cubic SrTiO₃ (Pm-3m), Pb replacing Sr, 1 in 7; WC; calculated largest energy gap near the Fermi level 1.770 eV; calculated highest occupied to lowest unoccupied eigenvalue gap 1.770 eV [experimental value: undoped SrTiO3 (perovskite, Pm-3m): band gap = 3.3 eV]